When FeSb<sub>2</sub> (space group I4/mcm) (on the lattice of FeBi2) is calculated with DFT (r2SCAN) (remark: without LO-TO splitting), the top optical phonon is 105 cm-1. As measured, unstrained FeSb2 (orthorhombic Pnnm) has a highest zone-centre phonon of 276.9 cm⁻¹ (single crystal, 5 K, infrared reflectance). When Mg<sub>2</sub>GeZn<sub>2</sub>O<sub>5</sub> (space group R3m) is calculated with HSEsol+SOC, the mean electron mass is 0.75 m_e. We ran PBE0+SOC on Ag<sub>2</sub>Bi<sub>2</sub>SeSF<sub>4</sub> (space group Amm2) and found that its calculated band gap is 3.5 eV. When La<sub>3</sub>FeBi (space group R3m) (-1% biaxial strain in the (0001) plane) is calculated with vdW-DF3-opt1, the density of states within about 0.2 eV of the Fermi level is 0.863 states/eV per atom, the energy relative to the unstrained cell is 2.225 meV/atom and the mean in-plane stress, positive in tension is -1.187 GPa.